Calculated properties

compound	symmetry	system	theory	remark	result	lab value
Zn2Cd3MgS6	#156	-	HSE06	-	lattice constant a 4.025 Å; lattice constant c 19.82 Å; density 4.089 g/cm³; mean distance to the nearest neighbour 2.441 Å; shortest distance from Cd to its first shell of neighbours 2.513 Å; longest distance from Cd to its first shell of neighbours 2.548 Å	-
Zr2Al2C3	C2/m	-	OFR2	-	formation energy -0.5 eV per atom	-
bismuth oxide fluoride (BiOF)	#166	under 3 GPa pressure	PBEsol	-	calculated smallest direct gap 3.073 eV	BiOF (P4/nmm) at ambient pressure: band gap 3.4 eV
CdI2-type titanium(IV) telluride	-	-	HSE06+D3(BJ)	doubtful: it includes the strain energy of another functional's geometry	formation energy -0.8 eV per atom	formation enthalpy -50.9 kcal/mol
Ca2Pb2SbPAs2	P1	-	r²SCAN	-	formation energy -0.5 eV per atom	-
Mo8Nb2Ta	#12	biaxial ε_∥ = +1%, (001) plane	HSE06	-	volume 16 Å³ per atom	-
RhMo3	#223	-	r²SCAN	-	density 10.62 g/cm³; mean distance to the nearest neighbour 2.554 Å; lattice constant a 4.962 Å; mean distance from the Rh site to its 12 nearest neighbours 2.774 Å	-
PtSSe	#186	-	RPA@r2SCAN	-	formation energy -0.4 eV per atom	-
NbHf3O8	#115	-	PET-OMat-S (machine-learned potential)	-	volume 11 Å³ per atom	-
AlMg3B8	#191	-	SG4	-	volume 9 Å³ per atom	-
Nb2AlC MAX phase	P63/mmc	-	SevenNet-0 (machine-learned potential)	-	bulk modulus 158 GPa	bulk modulus 209 GPa (MAX phase)
CaGeTe2	Fd-3m	-	WC	-	mean electron effective mass 0.23 electron masses	-
2H-strontium nickelate	-	biaxial ε_∥ = +2.4%, (11-20) plane	HSE06	doubtful	mean electron effective mass 1.31 electron masses	-
Ni2CoRu5	#139	-	PET-OMat-S (machine-learned potential)	-	volume 13 Å³ per atom	-
LiSc2Mg2	#139	-	PBEsol	without LO-TO splitting	highest zone-center phonon frequency 388 cm⁻¹	-
GaZnCd4N2	#187	-	PET-OMat-S (machine-learned potential)	-	formation energy 0.5 eV per atom	-
Zn6STe5	#156	-	PET-OMat-S (machine-learned potential)	-	formation energy -0.5 eV per atom	-
ordered CdS0.8Se0.2	#87	+2% [001] uniaxial strain	PBEsol	-	reflectance at 589 nm 32.61 %; refractive index at 589 nm 3.649; extinction coefficient at 589 nm 0.213; refractive index at 193 nm 1.452; extinction coefficient at 193 nm 2.007	-
plutonium antimonide (PuSb)	#221	-	LDA	-	net magnetic moment 2.6 μB per atom	PuSb (Fm-3m): net moment 0.335 μB/atom (by magnetisation measurements)
GaLa3	#123	-	LDA	-	volume 28 Å³ per atom	-
C26H10F2N4S2	#2	under 2 GPa pressure	LAK	doubtful	hole mass (harmonic mean over directions) 1.478 m_e	-
FeYSr2O6	#225	-	HSE06	-	calculated band gap 2.0 eV	-
CaBSbO5	P3121	-	SevenNet-l3i5 (machine-learned potential)	-	formation energy -2.0 eV per atom	-
Pb3SnSe3Te	Amm2	-	HSE06	-	onset of strong absorption (10 per μm) 1.425 eV; reflectance at 589 nm 55.00 %; refractive index at 589 nm 5.881; extinction coefficient at 589 nm 2.220; refractive index at 193 nm 0.852; extinction coefficient at 193 nm 1.421	-
C10H10FeN4O10	#2	-	LDA+U	-	net magnetic moment 0.1 μB per atom	-
SnTi3	#59	-	vdW-DF2	-	density of states within about 0.2 eV of the Fermi level 1.159 states/eV per atom	-
lead monoxide (PbO)	#129	-	rev-vdW-DF2	-	bulk modulus 36 GPa	bulk modulus 23.1 GPa (powder, high-pressure X-ray diffraction)
GaMn2AgSe4	#121	-	PBEsol	not the ground state	formation energy -0.3 eV per atom	-
TlInF6	R-3	-	HSE06	-	calculated band gap 4.6 eV	-
tetragonal SRO327	-	(001) in-plane biaxial strain of -2.4%, no out-of-plane cell relaxation	PBEsol	doubtful	energy relative to the unstrained cell 11.35 meV/atom; mean in-plane stress, positive in tension -7.145 GPa	-
Ni5Cd	#65	-	PBEsol	-	formation energy 0.1 eV per atom	-
Rb3NiH6	Fm-3m	-	N12	-	Poisson's ratio (Hill average) 0.288; longitudinal speed of sound in a polycrystal 3.145 km/s; transverse speed of sound in a polycrystal 1.716 km/s; elastic Debye temperature 225.4 K	-